Calculated properties

Within r²SCAN, intermetallic MgPt (P4/mmm, #123) is found to have a theoretical band gap of 0.0 eV.
Within r2SCAN+rVV10, the lithium indium bromide LiInBr2 (I4/mcm, #140) is found to have a theoretical band gap of 0.9 eV.
Within HSE06, Cs2MgSiSe4 (I-42m) is found to have a theoretical band gap of 3.8 eV.
Within PBE+U, the cobalt manganese oxide CoMnO3 (C2/m, #12) is found to have a theoretical band gap of 0.0 eV.
bismuth antimonide (Cmc2_1, #36) was studied in HSE06, where its theoretical band gap equals 0.0 eV.
Experimentally, Bi2O2(TeO3) (Aem2) has a band gap of 3.21 eV. Bi2O2(TeO3) (Cmc21) was studied in HSE06, where its theoretical band gap equals 3.5 eV.
As measured, Li2O (Fm-3m) has a band gap of 8.0 eV. lithia (Pnma, #62) was studied in r²SCAN, where its theoretical band gap equals 6.6 eV.
Cs3(NO2)2(N3) (Imm2) was studied in HSE06, where its theoretical band gap equals 4.4 eV.